First-principles data

At the GGA-PBEsol level, CuPt₂W in P4/mmm, tetragonal shows a N(E) within ~0.4 eV of EF of 0.491 states/eV per atom.
According to HSE, O₆S₂SeYb₆ in P3̄1m, trigonal has an optical transition energy (median) of 8.935 eV and an enthalpy of mixing ΔH_mix from the P3̄m1 end members Yb₂O₂Se and Yb₂O₂S of 5.013 meV atom⁻¹.
According to HISS, GeLaNi(112̄0) in P6₃/mmc, hexagonal (8.2 Å film) (remark: doubtful: it includes the strain energy of another functional's geometry) has a specific surface energy of 1.39 J/m2.
According to PET-OMat-S+D3(BJ) (machine-learned potential), Cu₂S₃Si in Imm2, orthorhombic has a formation energy of -0.51 eV per atom.
At the HISS level, Al₅Fe₄Ir in P4/mmm, tetragonal shows a calculated energy gap of 0.00 eV.
According to SCAN+rVV10, MgO₃V in Cmcm, orthorhombic has a maximum atom-resolved spin moment of 1.021 μ_B.
According to GGA-PBEsol, OSc₂Zr(112̄0) in P6₃/mmc, hexagonal (4.7 Å film) has a N(E) within ~0.2 eV of EF of 1.324 states/eV per atom.
According to GGA-PBEsol, the (101) surface of CoPd4Al5 in P4/mmm (11.6 Å film) has a calculated energy gap of 0.00 eV.
According to GGA-PBEsol, AuClCsRb in R3m, rhombohedral has a hole conductivity effective mass (directional harmonic mean) of 2.941 m0, an arithmetic mean of the Voigt and Reuss shear moduli of 5.89 GPa, a Young's modulus E in the Hill approximation of 15.32 GPa, an elastic stiffness c11 of 19.64 GPa and an elastic stiffness c12 of 7.09 GPa.
At the HSE03 level, Pb₄S₄SnTe(112̄0) in R3m, rhombohedral (4.2 Å film) shows a calculated energy gap of 1.75 eV.
At the r2SCAN+SOC level, the neutral Ga vacancy (V_{Ga}) (site 2 of 3) in AlCu₃Ga₄La₂ in P4̄m2, tetragonal (30-atom cell) shows a N(E) within ~0.4 eV of EF of 0.485 states/eV per atom.
According to r²SCAN, HfRb₄Te₄(110) in I4̄2m, tetragonal (5.2 Å film) has an E_vac − E_VBM of 4.04 eV.
According to HSE06+D3(BJ), an isolated sheet of NbS₆Sn₂ in C2/m, monoclinic (1 layer) (remark: doubtful: it includes the strain energy of another functional's geometry) has a formation energy of -0.62 eV per atom.
At the GGA-PBEsol level, Ca2IrZn6 in P-3m1 shows a volume of 17.4 Å³ per atom.
According to MS1, AsB₃PSb(010) in Cm, monoclinic (8.5 Å film) has an E_vac − E_VBM of 5.56 eV.
According to r2SCAN+D3(BJ)-ATM, F₅Rb₂Ti(010) in Immm, orthorhombic (9.5 Å film) has a specific surface energy of 0.57 J/m2.
At the PBEsol+U+SOC level, a (101̄0)-cut slab of GdPdSb (about 8 Å thick, with Pt for the outermost Pd) shows a net magnetic moment μ of 2.41 μB/atom.
According to r2SCAN+D3(BJ), Ga8Te5SeS2 in Pm has a formation energy of -0.51 eV per atom.
According to r²SCAN, Ge₂NiPd₃Si₂Ti₂ in C2, monoclinic has a volume of 15.2 Å³ per atom.
According to HSE, Ti substituting for Ta (Ti_{Ta}) in BiK₄O₁₂Ta₃ in Im3̄m, cubic (1 in 6) (remark: doubtful: the moment doesn't fit the electron count, so bands are partly filled on this k-mesh) has a calculated largest spacing between adjacent energy levels near the Fermi level of 1.934 eV, a calculated highest occupied to lowest unoccupied eigenvalue gap of 0.000 eV, a total spin moment per cell of 0.500 μ_B and a maximum atom-resolved spin moment of 0.066 μ_B.
At the MS1 level, Pd10ZnCuBi2 in I4/mmm shows a N(E) within ~0.4 eV of EF of 0.676 states/eV per atom.
According to DFT-LDA, AsBa₄Se₂(010) in Cmcm, orthorhombic (15.1 Å film) (remark: doubtful) has a N(E) within ~0.2 eV of EF of 0.562 states/eV per atom.
At the MS-PBEl level, Se₄SnZr in Cmc2₁, orthorhombic (remark: doubtful) shows an electron effective mass m* of 0.51 m0.
In experiments on undoped Li2S4SnZn (Pc), the band gap is 2.87 eV (powder, diffuse reflectance). According to r2SCAN+rVV10, Au substituting for Zn (Au_{Zn}) in wurtz-kesterite Li₂S₄SnZn (12.5% Au) has a calculated largest spacing between adjacent energy levels near the Fermi level of 1.863 eV and a calculated highest occupied to lowest unoccupied eigenvalue gap of 0.434 eV.
At the r²SCAN level, Ir₈Ta in I4/mmm, tetragonal shows a lattice parameter a of 8.235 Å, a c-axis length of 3.877 Å, a ρ_calc of 21.71 g cm⁻³, an avg. NN distance rNN of 2.727 Å and a minimum interatomic distance of 2.712 Å.
At the SG4 level, the (110) surface of Ta2MoCo in P4/mmm (4.5 Å film) shows a calculated energy gap of 0.00 eV.
According to r2SCAN+SOC, K2NaCuF6 in Fm-3m (remark: not the ground state) has a maximum atom-resolved spin moment of 1.151 μ_B and a largest single-atom μ_orb (magnitude) of 0.071 μ_B.
According to GGA-PBEsol, the (10-11) surface of Fe2Ir3 in R-3m (6.9 Å film) has a calculated energy gap of 0.00 eV.
At the PET-OMat-S (machine-learned potential) level, FeIn₃Ir₄O₁₄ in R3̄m, rhombohedral shows an arithmetic mean of the Voigt and Reuss shear moduli of 82.98 GPa, a Young's modulus E in the Hill approximation of 214.9 GPa, a highest zone-center phonon frequency of the computed cell of 715.4 1/cm, a Voigt-Reuss-Hill Poisson ratio ν_VRH of 0.295, a longitudinal sound speed in the polycrystalline material of 5.640 km s⁻¹ and a shear sound speed (polycrystalline) of 3.042 km s⁻¹.
In experiments on Ni2B (I4/mcm), the volume is 8.82 Å³/atom (diffraction). At the PET-OMat-S (machine-learned potential) level, dinickel boride in Fm3̄m, cubic shows a volume of 9.5 Å³ per atom.
According to vdW-DF-cx, Mg4IrCu3 in P4/mmm has a N(E) within ~0.4 eV of EF of 0.373 states/eV per atom.
At the r²SCAN level, the neutral Pd vacancy (V_{Pd}) (5-fold site) in AgBi₄Pd₃Sr₂ in P4̄m2, tetragonal (30-atom cell, from the pure elements) shows an E_f of 0.65 eV.